[PET-OMat-S (machine-learned potential)] Co1 Mn5 in Cmmm, No. 65 (remark: without LO-TO splitting): highest Γ-point phonon frequency = 265 cm-1
[PET-MAD-S 1.6 (machine-learned potential)] As1 Sn2 Ti6 in P-62m, No. 189 (remark: without LO-TO splitting): highest Γ-point phonon frequency = 312 cm-1
[BEEF-vdW] Ag2 Ni1 Sn1 in P4/nmm, No. 129 (remark: without LO-TO splitting): highest Γ-point phonon frequency = 183 cm-1
[DFT (r2SCAN)] B1 O3 Rh1 in R-3c, No. 167 (remark: without LO-TO splitting): highest Γ-point phonon frequency = 1284 cm-1
[vdW-DF3-opt2] Br3 Hg1 K1 in Pm-3m, No. 221 (remark: without LO-TO splitting): highest Γ-point phonon frequency = 161 cm-1
[MACE-MPA-0 (machine-learned potential)] Ba1 Pd2 Si1 in Pmmn, No. 59 (remark: without LO-TO splitting): highest Γ-point phonon frequency = 292 cm-1
[MACE-MPA-0 (machine-learned potential)] Ag2 Ge1 La1 Sb1 in P4/nmm, No. 129 (remark: without LO-TO splitting): highest Γ-point phonon frequency = 184 cm-1
[EAM (force field)] Au7Cu in I4/mmm (remark: without LO-TO splitting): highest Γ-point phonon frequency = 146 cm-1
[MACE-MPA-0 (machine-learned potential)] Ni8 Zn1 in I4/mmm, No. 139 (remark: without LO-TO splitting): highest Γ-point phonon frequency = 245 cm-1
[PET-OMat-S (machine-learned potential)] Al1 Fe2 V1 in Fm-3m, No. 225, -0.5% isotropic strain within the (001) plane (remark: without LO-TO splitting): highest Γ-point phonon frequency = 383 cm-1
[SevenNet-l3i5 (machine-learned potential)] La3 O1 in P6322, No. 182 (remark: without LO-TO splitting): highest Γ-point phonon frequency = 261 cm-1
[hybrid DFT (HSE06)] MgAu5Sn in P4/mmm (remark: without LO-TO splitting): highest Γ-point phonon frequency = 216 cm-1
[SevenNet-0 (machine-learned potential)] C1 Hf2 Sb1 in P63/mmc, No. 194 (remark: without LO-TO splitting): highest Γ-point phonon frequency = 417 cm-1
[DFT (PBEsol)] hcp copper (remark: without LO-TO splitting): highest Γ-point phonon frequency = 261 cm-1
[SevenNet-0+D3(BJ) (machine-learned potential)] C8H16N2O8S2 in P-1, No. 2, pressurized to 6 GPa (remark: without LO-TO splitting): highest Γ-point phonon frequency = 3273 cm-1
[r2SCAN+D3(BJ)] CBrN in P4/nmm, at 1.5 GPa (remark: without LO-TO splitting): highest Γ-point phonon frequency = 2247 cm-1 [experiment: CBrN (Pmmn) at ambient pressure: highest zone-centre phonon 2190 cm⁻¹ (polycrystal, 78 K, Raman)]